Computed values

Within HSE06, ordered Ge0.9Si0.1 (Imm2, orthorhombic) is found to have a calculated least direct gap of 1.08 eV.

SnTa2O6 (P-31m) was studied in r2SCAN, where its calculated least direct gap equals 2.60 eV.

Within HSE06, Zn3In2MoO9 (Cmcm, orthorhombic) is found to have a calculated least direct gap of 3.28 eV, a density of 6.21 g/cm³ and an energy above competing phases of 97 meV/atom.

Within HSE06, Bi6IrO12 (R-3, rhombohedral) is found to have a calculated least direct gap of 1.57 eV.

Within HSE06, BaS2 (barium disulfide) (Cmce, orthorhombic) is found to have a calculated least direct gap of 3.08 eV.

NaZr2(PO4)3 (R-3c) was studied in HSE06, where its calculated least direct gap equals 6.21 eV and its calculated band gap with spin-orbit coupling equals 6.21 eV.

Within r2SCAN+U, MoO3 (molybdic anhydride) (Pmc21, orthorhombic) is found to have a calculated least direct gap of 2.25 eV. When MoO3 (orthorhombic alpha-MoO3, Pnma) is measured, the smallest direct gap is 3.2 eV (nanostructure, diffuse reflectance spectroscopy).

Within HSE06, LiAg3Ti2Se6 (P31m, trigonal) is found to have a calculated least direct gap of 1.15 eV.

Na2Li4Lu4O9 (C2/m, monoclinic) was studied in HSE06, where its calculated least direct gap equals 4.72 eV and its density equals 6.45 g/cm³.

Within HSE06, RbSiAsTe (P63mc, hexagonal) is found to have a calculated least direct gap of 2.34 eV.

Sn4WO11 (P-1) was studied in HSE06, where its calculated least direct gap equals 3.51 eV and its calculated band gap with spin-orbit coupling equals 3.47 eV.

ordered SnAs0.5P0.5 (R3m, rhombohedral) was studied in HSE06, where its calculated least direct gap equals 0.72 eV, its density equals 4.81 g/cm³ and its energy above competing phases equals 54 meV/atom.

Cr2ZrVO6 (R3, rhombohedral) was studied in r2SCAN, where its calculated least direct gap equals 1.29 eV.

Within HSE06, Li2Sn(OH)6·2H2O (P21/c, monoclinic) is found to have a calculated least direct gap of 6.36 eV.

Within HSE06+D3, SiAsH (R3m, rhombohedral) is found to have a calculated least direct gap of 3.27 eV, a density of 3.22 g/cm³ and an energy above competing phases of 79 meV/atom.

Fe2VF6 (P42/mnm, tetragonal) was studied in r2SCAN+U, where its calculated least direct gap equals 2.11 eV.

WTe2 (tungsten(IV) telluride) (P63/mmc, hexagonal) was studied in HSE06+D3, where its calculated least direct gap equals 1.36 eV, its calculated band gap with spin-orbit coupling equals 0.83 eV, its density equals 10.56 g/cm³ and its energy above competing phases equals -121 meV/atom. As measured, WTe2 (1T', 6-layer polytype) has a band gap of 0.06 eV (quantum spin Hall monolayer on bilayer graphene/6H-SiC, scanning tunneling spectroscopy). As measured, WTe2 (orthorhombic, Pmn21) has a density of 9.49 g/cm³.

Within HSE06, AgScTe2 (P-421m, tetragonal) is found to have a calculated least direct gap of 1.06 eV, a density of 6.33 g/cm³ and an energy above competing phases of 27 meV/atom.

CdSnN2 (cadmium tin nitride) (Pna21, orthorhombic) was studied in HSE06, where its calculated least direct gap equals 0.85 eV.

Within HSE06, CdSn2I6 (C2/m) is found to have a calculated least direct gap of 2.71 eV.

ordered Pb2Hf0.5Ti0.5O4 (P-4b2, tetragonal) was studied in HSE06, where its calculated least direct gap equals 3.08 eV, its calculated band gap with spin-orbit coupling equals 2.89 eV, its density equals 8.16 g/cm³ and its energy above competing phases equals 11 meV/atom.

Tl2GeTe4 (Pnma) was studied in r2SCAN+rVV10, where its calculated least direct gap equals 0.62 eV.

hexagonal neodymium trihydroxide was studied in HSE06 (remark: 4f levels left out), where its calculated least direct gap equals 5.43 eV.

Within HSE06, CoAsTe (P213, cubic) is found to have a calculated least direct gap of 1.17 eV.